CsBe2F5 (P4132): calculated and measured properties

### Volume
| source | value | notes |
|---|---|---|
| DFT (r2SCAN) | 15.37 Å³/atom | calculated |
| r2SCAN0 | 15.18 Å³/atom | calculated |
| experiment | 15.62 Å³/atom | diffraction |